Computed values

ZnMgS2 in P4/mmm; DFT (r2SCAN); atomic volume: 16.9 Å³/atom
SrGeTa2O8 in C2/m; mBEEF; atomic volume: 15.4 Å³/atom
Cs2Sn2O3 in R-3m; DFT (PBEsol); atomic volume: 25.5 Å³/atom; vs experimental value: Cs2Sn2O3 (Pnma): volume 26.63 Å³/atom (diffraction)
SnSi2Ge in Cm; PET-OMat-S (machine-learned potential); atomic volume: 24.7 Å³/atom
Zr4AgAu3Zn4 in Imm2; DFT (r2SCAN); atomic volume: 17.7 Å³/atom
Ba2Lu2O5 in P4/mmm, at 12 GPa; PBEsol+D3(BJ); atomic volume: 15.1 Å³/atom
tetragonal perovskite BaPbO3, under biaxial strain of -2% in the (100) plane; r2SCAN+rVV10; atomic volume: 15.2 Å³/atom; vs experimental value: unstrained BaPbO3 (C2/m): volume 15.47 Å³/atom (diffraction)
MgSn2Bi2 in Cmc21; DFT (r2SCAN) (remark: doubtful: it relaxed to a cell whose proportions differ from the given one's by over 8%); atomic volume: 30.4 Å³/atom
Ti2NbAl3 in Cmmm; DFT (PBEsol); atomic volume: 15.9 Å³/atom
Ti2Se in P63/mmc, under biaxial strain of -1.2% in the (0001) plane; DFT (PBEsol); atomic volume: 16.7 Å³/atom; vs experimental value: unstrained Ti2Se (Pnnm): volume 16.46 Å³/atom (diffraction)
K2AuH in R-3m; PET-MAD-S 1.6 (machine-learned potential); atomic volume: 29.1 Å³/atom
Bi3SbS4Br4 in P1; rVV10; atomic volume: 28.5 Å³/atom